First-principles data

* tetragonal O6 Pb1 Sr1 Ti2 (I-42m, No. 121): PBE (remark: doubtful) hole effective mass (harmonic mean over directions) 1.208 m_e
* Zn2GaAl3O8 (Cm), -3% biaxial strain in the (010) plane: PBE+D4 (remark: doubtful) hole effective mass (harmonic mean over directions) 1.545 m_e
* rock-salt AgCl (Fm-3m), -0.5% biaxial strain in the (001) plane: PBEsol+D3(BJ) hole effective mass (harmonic mean over directions) 0.631 m_e, energy relative to the unstrained structure 0.357 meV atom⁻¹, half-trace of the in-plane stress tensor (compression negative) -0.607 GPa
* orthorhombic ordered Hf0.5Zr0.5O2 (Pmmn, No. 59), -1% biaxial strain parallel to (001): vdW-DF-cx (remark: doubtful) hole effective mass (harmonic mean over directions) 1.191 m_e
* monoclinic H1 Na1 O5 Zr2 (Cm, No. 8): PBE (remark: doubtful) hole effective mass (harmonic mean over directions) 1.662 m_e
* LaAgSeTe (R3m): r2SCAN+D3(BJ) (remark: doubtful: the cell's symmetry or starting geometry may have kept it from a lower structure) hole effective mass (harmonic mean over directions) 0.645 m_e
* cubic Cd1 F3 Li1 (Pm-3m, No. 221): PBE (remark: doubtful) hole effective mass (harmonic mean over directions) 0.974 m_e
* rhombohedral Ag1 F4 Sc1 (R-3m, No. 166): PBE (remark: doubtful) hole effective mass (harmonic mean over directions) 5.160 m_e
* rhombohedral Ga1 O4 Y1 Zn1 (R3m, No. 160), -0.8% biaxial strain parallel to (10-10): PBEsol (remark: doubtful) hole effective mass (harmonic mean over directions) 1.607 m_e
* orthorhombic ordered Sr0.5Ca1.5ZnN2 (Amm2, No. 38): PBEsol (remark: doubtful) hole effective mass (harmonic mean over directions) 0.773 m_e
* monoclinic Nb1 O5 Ta1 (P21/m, No. 11), -4.5% biaxial strain parallel to (001), zero out-of-plane strain: PBEsol (remark: doubtful) hole effective mass (harmonic mean over directions) 1.786 m_e
* cubic CaZrO3 (Pm-3m): r2SCAN (remark: doubtful) hole effective mass (harmonic mean over directions) 1.299 m_e
* orthorhombic cesium lead tribromide, -1% [100] uniaxial strain: r2SCAN hole effective mass (harmonic mean over directions) 1.553 m_e, energy relative to the unstrained structure 0.191 meV atom⁻¹, uniaxial tensile stress (negative in compression) -0.136 GPa [measured: unstrained CsPbBr3 (Pnma): hole mass = 0.24 m_e (single crystal, angle-resolved photoelectron spectroscopy)]
* tetragonal ordered Ca0.5Sr0.5SnO3 (P4/mmm, No. 123), pressure: 8 GPa: RPBE (remark: doubtful) hole effective mass (harmonic mean over directions) 1.014 m_e
* paraelectric LN (R-3c, No. 167), +3% strain along the [1-100] axis, no transverse cell relaxation: optB88-vdW (remark: doubtful) hole effective mass (harmonic mean over directions) 1.862 m_e
* trigonal Al3 Ga2 In1 N6 (P3m1, No. 156): r2SCAN hole effective mass (harmonic mean over directions) 0.791 m_e
* In2Ge2O7 (Fd-3m), -1% biaxial strain in the (110) plane: r2SCAN (remark: doubtful) hole effective mass (harmonic mean over directions) 1.794 m_e
* monoclinic ordered Hf0.5Zr0.5I4 (P2, No. 3): optB88-vdW hole effective mass (harmonic mean over directions) 0.629 m_e
* HfZrSnS6 (P3m1), +1% biaxial strain in the (0001) plane: LDA hole effective mass (harmonic mean over directions) 0.639 m_e
* monoclinic ordered Ge0.1875Si0.8125 (Cm, No. 8), +2% [100] uniaxial strain: r2SCAN hole effective mass (harmonic mean over directions) 0.190 m_e
* Cs2Ba2Cl3Br3 (Pmm2): optB88-vdW (remark: doubtful) hole effective mass (harmonic mean over directions) 2.336 m_e
* ilmenite zinc metastannate: GLLB-SC (remark: doubtful) hole effective mass (harmonic mean over directions) 3.581 m_e
* trigonal O8 Pb1 Si1 Ti2 (P3m1, No. 156), pressure: 3 GPa: LDA (remark: doubtful) hole effective mass (harmonic mean over directions) 1.895 m_e
* rhombohedral ordered W0.5Mo0.5S2 (R3m, No. 160), -1.2% biaxial strain parallel to (0001): PBE+D3(BJ) hole effective mass (harmonic mean over directions) 0.717 m_e, energy relative to the unstrained structure 4.752 meV atom⁻¹, half-trace of the in-plane stress tensor (compression negative) -3.620 GPa
* monoclinic ordered SrHf0.5Zr0.5O3 (C2/m, No. 12): PBEsol (remark: doubtful) hole effective mass (harmonic mean over directions) 2.232 m_e
* hexagonal ordered Na0.5Li0.5Se (P63/mmc, No. 194), with the lattice vectors of NaLiS2: optB86b-vdW hole effective mass (harmonic mean over directions) 0.579 m_e
* Sn3SiC4 (P-43m), +1.6% biaxial strain in the (001) plane, other dimensions held: LDA hole effective mass (harmonic mean over directions) 0.500 m_e, energy relative to the unstrained structure 8.036 meV atom⁻¹, half-trace of the in-plane stress tensor (compression negative) 5.548 GPa
* tetragonal Mo1 O6 Te1 (P4mm, No. 99): PW91 (remark: doubtful: the gap is so narrow that the bands may be inverted) hole effective mass (harmonic mean over directions) 1.542 m_e
* α-quartz silicon dioxide, +2.4% biaxial strain parallel to (0001), zero out-of-plane strain: revPBE (remark: doubtful) hole effective mass (harmonic mean over directions) 3.597 m_e
* MnBi2Se2Te2, sheet: r2SCAN hole effective mass (harmonic mean over directions) 0.317 m_e, max. atomic spin moment m_s 4.363 Bohr magnetons
* orthorhombic germanium(II) oxide (Pnma, No. 62): rSCAN hole effective mass (harmonic mean over directions) 0.507 m_e
* monoclinic Al1 Ga2 N3 (Cc, No. 9), -3% biaxial strain parallel to (001), zero out-of-plane strain: vdW-DF-cx hole effective mass (harmonic mean over directions) 0.519 m_e